Task: estimate the DFT-LDA result for Cs2CdGe3S8 (P212121).
Answer: volume 25.9 Å³/atom
Experimentally, it has a volume of 28.32 Å³/atom (293 K, diffraction).

Task: estimate the HSEsol result for LuN (Fm-3m).
Answer: volume 13.1 Å³/atom
Experimentally, it has a volume of 13.53 Å³/atom (diffraction).